Simulation summary

formula; space group; system; method; remark; result; expt.
BiI3 (bismuth iodide); P-3; -; PBE+D3(BJ); -; "unit-cell parameter a 7.509 Å; cell length c 22.24 Å; mass per unit volume 5.410 g/cm3; average nearest-neighbor distance 3.089 Å; shortest Bi–X distance (X in the first shell) 3.088 Å; longest Bi bond length in the first coordination shell 3.101 Å"; "a = 7.498, c = 20.676 Å (diffraction); BiI3 (R-3): density 5.64 g/cm³ (293 K)"
CdLi6Cl8; Fm-3m; -; GGA-PBE; -; bulk modulus B_0 28 GPa; -
B2 AgMg; Pm-3m; +0.75% (111) biaxial strain; vdW-DF-C09; -; "density of states within about 0.2 eV of the Fermi energy 0.286 states/eV per atom; ⟨v_F⟩ 13.00 10⁵ m/s; strain energy 1.148 meV atom⁻¹; mean in-plane stress σ_∥ (positive = tensile) 1.366 GPa"; -
antiperovskite Ca3SnO; Pm-3m; +0.75% uniaxial strain along [001]; CHGNet 0.3.0+D3(BJ) (machine-learned potential); without LO-TO splitting; highest-frequency Γ mode without LO–TO splitting 184 1/cm; -
Ti2CN; R-3m; -; revPBE; -; calculated band gap E_g 0.00 eV; -
InCo4AuS8; F-43m; at p = 4 GPa; GGA-PBE; -; "unit-cell parameter a 9.709 Å; mass per unit volume 5.835 g/cm3; average nearest-neighbor distance 2.273 Å; mean distance between the indium site and the 4 closest atoms 2.434 Å"; -
cubic strontium stannate; -; at p = 12 GPa; GGA-PBE; -; "unit-cell parameter a 4.012 Å; mass per unit volume 6.539 g/cm3; average nearest-neighbor distance 2.172 Å; mean distance between the tin site and the 6 closest atoms 2.006 Å"; SrSnO3 (perovskite, Pnma) at ambient pressure: density 6.434 g/cm³ (from unit-cell volume)
ordered PbZr0.5Ti0.5O3; Pmm2; +0.5% (001) biaxial strain; GGA-PBEsol; doubtful; conduction-band effective mass 1.03 m_e; -